Formula  Symmetry  System  lab value  Theory  Remark  Result
alpha-PbO2  Pbcn  (1 0 0)-oriented surface, film 10.1 angstroms in thickness  -  MACE-MPA-0 (machine-learned potential)  -  surface energy 0.86 J/m²
Cu2Ag2RhCo3  P1  -  -  MACE-MPA-0 (machine-learned potential)  -  bulk modulus 140 GPa
PdYGe  F-43m  (1 1 0)-oriented surface, film 4.5 angstroms in thickness  -  PET-MAD-S 1.6 (machine-learned potential)  -  surface energy 1.17 J/m²
AlInO3  R3c  Pb_{In}, substituted fraction x = 1/8  -  RPBE  -  net spin moment of the cell 0.926 μB; largest spin moment on one atom 0.210 μB
w-InN  -  (10-10)-oriented surface, film 12.3 angstroms in thickness  InN (P63mc): electron affinity = 5.8 eV  r2SCAN  -  electron affinity 4.87 eV
MnTiI6  R3  sheet, 2 layers  -  PBE  -  electron affinity 5.18 eV
TaSTe  I-4m2  V_{S}^{0}, 24 atoms/cell  -  r2SCAN  -  mean outward shift of the defect site's first shell of neighbours -0.058 Å; largest shift of a host atom 0.137 Å
TaNbN  P31m  neutral Ta vacancy, 27-atom cell, from the pure elements  -  MACE-MPA-0 (machine-learned potential)  -  formation energy 2.51 eV
ZnHg2CdTe4  Pmm2  As_{Te} (next to 2 Hg and 2 Zn), 25% As doping  -  MS2  -  computed widest gap near the Fermi level 0.304 eV; computed gap between filled and empty levels 0.000 eV
vacancy-ordered double perovskite PtCs2Br6  -  (1 1 0)-oriented surface, film 11.3 angstroms in thickness  -  HSE06@PBE  -  ionization energy 7.13 eV
Ba2H3NO6  P-62m  -  a = 6.907, c = 3.803 Å (single crystal, single-crystal X-ray diffraction)  PBEsol  -  lattice constant a 6.892 Å; lattice constant c 3.758 Å
NiPtSi2  Pmn21  (1 0 0)-oriented surface, film 7.0 angstroms in thickness  -  PBE  -  surface energy 1.56 J/m²
La2PbSnO6  R-3  neutral La vacancy, 30-atom cell  -  PBE  doubtful  net spin moment of the cell 0.121 μB; largest spin moment on one atom 0.025 μB
monoclinic ZrO2  P21/c  (0 0 1)-oriented surface, film 10.4 angstroms in thickness  bulk ZrO2 (P21/c): band gap = 5.5 eV  HSE06@PBE  -  computed band gap 5.47 eV
Cu2NiCo  I-4m2  -  -  PBEsol  -  lattice constant a 3.529 Å; lattice constant c 6.968 Å; density 9.366 g/cm³; mean distance to the nearest neighbour 2.479 Å; shortest distance between two atoms 2.479 Å
VTiO3  R3c  Pb_{V}, 25% Pb doping  -  WC  not the ground state  net spin moment of the cell 8.987 μB; largest spin moment on one atom 1.903 μB
SnGe  R-3m  (0001)-oriented surface, 21.5 Å thick hydrogen-passivated film  -  PBE  -  electron affinity 4.61 eV
WMoSeTe3  P3m1  neutral Se-on-Mo antisite, 24-atom cell, from the pure elements  -  SevenNet-0 (machine-learned potential)  doubtful: it includes the strain energy of another functional's geometry  formation energy 3.02 eV
A-type Lu2O3  P-3m1  (0001) surface, 11.5 Å film  -  revPBE+D3  -  ionization energy 6.17 eV
Al2B4PN5  C222  -  -  r2SCAN+rVV10  doubtful  electron effective mass 0.39 electron masses
SnGe2  Cm  -  -  PBEsol  -  density 5.481 g/cm³; mean distance to the nearest neighbour 2.522 Å; lattice constant a 18.40 Å; lattice constant b 4.224 Å; lattice constant c 8.458 Å; β of the conventional cell 103.3 °
cadmium dolomite (CdMgC2O6)  -  Ga_{Mg}, substituted fraction x = 1/4  -  SevenNet-0 (machine-learned potential)  -  substitution energy 3.00 eV
Au4SrBaO8  I-4  -  -  PBE+D3  -  volume 15.2 Å³ per atom
NiPd2Co  Pmm2  (1 1 0)-oriented surface, film 6.4 angstroms in thickness  -  PBEsol  -  magnetic moment 0.86 μB per atom